Calculated properties

mBJ predicts that InGaAl2O6 in Cm has a theoretical minimum direct band gap of 4.782 eV.

GLLB-SC predicts that hexagonal K3Sb (under an applied pressure of 3 GPa) has a theoretical minimum direct band gap of 2.732 eV. In experiments on K3Sb (hexagonal, P63/mmc), the band gap is 1.1 eV (n-type photocathode).

SCAN predicts that Li6ZnO4 in P42/nmc has a theoretical minimum direct band gap of 4.143 eV.

DFT-r2SCAN predicts that Al3PAsSb in P3m1 has a theoretical minimum direct band gap of 1.099 eV.

DFT-HSE06 gives ordered In0.5Ga0.5As in P3m1 a theoretical minimum direct band gap of 0.285 eV. Experimentally, In0.5Ga0.5As (alloy, F-43m) has a band gap of 0.81 eV.

GW (G0W0@LDA) predicts that Al3PAs2 in P3m1 (at 2 GPa) has a theoretical minimum direct band gap of 2.711 eV.

HSE06@PBE gives layered alpha-LiAlO2 (uniaxial [0001] strain of +1%, laterally clamped) a theoretical minimum direct band gap of 8.309 eV.

DFT (LDA) gives cubic perovskite PbSnO3 in Pm-3m a theoretical minimum direct band gap of 2.825 eV. When PbSnO3 (Fd-3m) is measured, the band gap is 2.8 eV (powder, UV-vis diffuse reflectance).

DFT-PBE predicts that GaAl2P3 in P3m1 has a theoretical minimum direct band gap of 1.983 eV.

HSE06@PBE predicts that ordered K0.5Li0.5NbO3 in R3 (biaxially strained by -1% in the (0001) plane) has a theoretical minimum direct band gap of 6.015 eV.

GW (G0W0@PBE) predicts that KNbO3 in Amm2 has a theoretical minimum direct band gap of 4.073 eV.

DFT-HSE06 gives ordered Sn0.75Ge0.25S0.5Se1.5 in P-3m1 a theoretical minimum direct band gap of 1.080 eV.